| compound | symmetry | method | remark | theoretical electronic band gap [eV] | experiment |
|---|---|---|---|---|---|
| cubic Na3SbSe4 | I-43m | HSE06 hybrid DFT | - | 1.93 | - |
| monoclinic DyPtF7 | P2_1/c | r2SCAN meta-GGA | 4f levels left out | 2.95 | - |
| monoclinic Cu3Zn3(AsO4)4 | P2_1/c | HSE06 hybrid DFT | - | 3.89 | - |
| tetragonal Y2Be2GeO7 | P-42_1m | GW (G0W0@r²SCAN) | - | 7.36 | - |
| orthorhombic MgTeO4 | Cmmm | HSE06 hybrid DFT | - | 2.77 | - |
| cubic Bi25FeO40 | P23 | r²SCAN+U | - | 1.30 | - |
| Cs2Li2ZnF6 | R-3m | HSE06 hybrid DFT | - | 7.84 | - |
| rhombohedral lead metagermanate | R-3 | HSE06 hybrid DFT | - | 3.85 | PbGeO3 (phase not stated): optical gap = 3.94 eV (powder, nanostructure, flower-like microstructures of nanorods 100-300 nm wide, optical absorption edge) |
| Sr3Zn9Ga2 | Immm | r2SCAN meta-GGA | - | 0.00 | - |
| tetragonal LiCuIn2Te4 | I-4 | HSE06 hybrid DFT | - | 1.58 | - |
| Ba4InNbO8 | Cmmm | HSE06 hybrid DFT | - | 4.60 | - |
| C15H8N2OS | P21 | HSE06 hybrid DFT | - | 2.63 | - |
| YCu3S3 | P-31m | r2SCAN meta-GGA | - | 1.54 | YCu3S3 (trigonal, P-3): band gap = 1.78 eV (conductivity) |
| orthorhombic Mn2FeS4 | Imma | r2SCAN meta-GGA | - | 0.00 | - |
| orthorhombic FrLa2F7 | Cmmm | HSE06 hybrid DFT | - | 8.13 | - |
| rhombohedral Bi2Te2S | R3m | HSE06 hybrid DFT | - | 1.25 | Bi2Te2S (R-3m): band gap = 0.22 eV (polycrystal, from the Seebeck coefficient against temperature) |
| monoclinic Tl2BiP2S7 | C2/c | r²SCAN+rVV10 | - | 2.29 | - |
| C4H20Cl4CoN2O4 | P-1 | HSE06 hybrid DFT | - | 4.85 | - |
| monoclinic K3PO3Se | P2_1/m | r2SCAN meta-GGA | - | 3.91 | - |
| Cs2PaI5Cl | I4mm | HSE06 hybrid DFT | - | 3.25 | - |
| tetragonal Ba2RuCuN | P4/mmm | HSE06 hybrid DFT | - | 0.00 | - |
| monoclinic Ba2MnSi2O7 | C2/c | HSE06 hybrid DFT | - | 4.62 | - |
| triclinic C10H13NOS | P-1 | r²SCAN+rVV10 | - | 3.23 | - |
| La2Cu4ZnSi3 | P-4m2 | r2SCAN meta-GGA | - | 0.00 | - |
| monoclinic ZnBeS2 | Cm | r2SCAN meta-GGA | - | 3.83 | - |
| rhombohedral Eu2Pd3Si | R-3m | r2SCAN meta-GGA | - | 0.00 | - |
| monoclinic Cu2HgSiTe2Se2 | C2 | HSE06 hybrid DFT | - | 0.84 | - |
| monoclinic NpP2O6F2 | C2/m | HSE06 hybrid DFT | - | 3.66 | - |
| Ba2Cu4GeSb3 | P-4m2 | r2SCAN meta-GGA | - | 0.00 | - |
| orthorhombic bismuth chloride | Pnma | HSE06 hybrid DFT | - | 4.29 | - |
| cubic LiSr2IO6 | Fm-3m | r2SCAN meta-GGA | - | 3.35 | - |
| trigonal BaRh2O6 | P-31m | HSE06 hybrid DFT | - | 1.43 | - |